Crystal	Symmetry	Case	Functional	Average volume per atom [Å^3/atom]	experiment
Ag1 Cu1	Pm-3m	-	optB88-vdW	15.0	-
Te1 Zn1	P6$_3$mc	-	DFT (PBEsol)	27.7	Te1 Zn1 (F-43m): volume = 28.08 Å³/atom (diffraction)
K2 N6 Ni1 O12 Sr1	Fm-3	-	r2SCAN meta-GGA	12.9	volume = 13.18 Å³/atom (diffraction)
Ru4HgPb	P-6m2	-	DFT (PBEsol)	16.2	-
O6 Sn1 Sr2 Ti1	P4/mmm	-	rigid-ion Morse (force field)	12.8	-
2H-SiC	P63mc	started as wurtzite	SevenNet-l3i5 (machine-learned potential)	10.5	volume = 10.34 Å³/atom (diffraction)
ordered Ba$_{0.5}$Sr$_{0.5}$HfO$_3$	P4/mmm	under uniaxial strain of -1.2% in the [110] direction	DFT (PBEsol)	13.9	-
hexagonal diamond Si	P6$_3$/mmc	ε$_{biax}$ = +1% in the (10-10) plane	DFT (PBEsol)	20.4	unstrained Si (Fd-3m): volume = 20.02 Å³/atom (diffraction)
CoNi2Al3	P4/mmm	+2% biaxial strain in the (001) plane	DFT-LDA	11.4	-
ordered Sc$_{0.75}$In$_{0.25}$N	I4/mmm	-	DFT (PBEsol)	11.5	-
ordered Cd$_{0.6}$Zn$_{0.2}$Hg$_{0.2}$Se$_{0.2}$Te$_{0.8}$	C222	-	DFT (PBE)	33.6	-
B2 C2 Ge3 Hg3	P-6m2	-	DFT (PBE)	17.9	-
ordered Ga$_{0.5}$Al$_{0.5}$P$_{0.5}$Sb$_{0.5}$	Pmm2	-	rev-vdW-DF2	24.8	-
chalcopyrite AgAlSe2	I-42d	at 1.5 GPa	DFT (PBE)	24.6	AgAlSe2 (I-42d) at ambient pressure: volume = 23.83 Å³/atom (diffraction)
ordered Ge$_{0.875}$Si$_{0.125}$C	P3m1	-	rev-vdW-DF2	12.9	-
C15 NbCr$_2$	Fd-3m	ε$_{biax}$ = +2% in the (111) plane	DFT (PBEsol)	13.8	unstrained NbCr2 (Fd-3m): volume = 14.13 Å³/atom (diffraction)
As2 In6 P1 Sb3	Pm	-	DFT (PBEsol)	30.8	-
ordered Hg$_{0.5}$Zn$_{0.5}$Te	P-4m2	-	DFT (PBE)	33.3	-
Ba1 Ca2 O9 Ti3	Cmmm	ε$_{biax}$ = +1.5% in the (100) plane	DFT (PBEsol)	12.0	-
In3Ga2N4As	R3m	-	DFT-LDA	15.8	-
KCu4As2	R-3m	+3% biaxial strain in the (0001) plane	PET-OMAD-S (machine-learned potential)	18.3	-
LiScSTe	Pmm2	-1% biaxial strain in the (001) plane	DFT (PBEsol)	21.4	-
In2 Ni3 Pd1	P-6m2	-	DFT (PBEsol)	15.8	-
C2 Ti1 V1	R-3m	ε$_{biax}$ = -2% in the (11-20) plane	GFN1-xTB (tight binding)	8.9	-